Calculated properties

Rh3Pd3Zn3InGa2 (#35), pressurized to 2 GPa | DFT-r2SCAN | a 4.356 Å | b 13.07 Å | unit-cell parameter c 5.952 Å | calculated density 10.57 g/cc | mean distance to the closest neighbouring atom 2.586 Å | shortest Ga nearest-neighbour distance 2.549 Å
Fe2Sb2O7 (C2/m), on the lattice of Fe2As2O7 | DFT-PBEsol | lowest q = 0 optical phonon frequency ν_opt (minus sign if imaginary) -158.5 cm-1
Ba4PbO5 (I4) | TPSS | calculated band-gap energy 2.40 eV
Na2HgTe2 (#139) | DFT-HSE06 | formation energy from the elements -0.70 eV per atom
Sc2InGaO6 (P-3m1), at 6 GPa | GW (G₀W₀@PBEsol) | calculated smallest valence-to-conduction band gap at the same k-point 3.815 eV
beta-mercury sulfide, (001)-plane biaxial strain: +2% | Stillinger-Weber (force field) | cell volume per atom 25.5 Å³/atom; vs expt.: unstrained HgS (F-43m): volume = 25.05 Å³/atom (diffraction)
Ca2Rh3Al (#166) | PBEsol+DMFT | largest persistent d-electron local moment in the paramagnet 0.063 μ_B | largest unscreened (instantaneous) d-shell local moment 1.087 μ_B | QP mass enhancement 1.127
Cs2AuF (#166) | SevenNet-l3i5 (machine-learned potential) | formation energy from the elements -1.45 eV per atom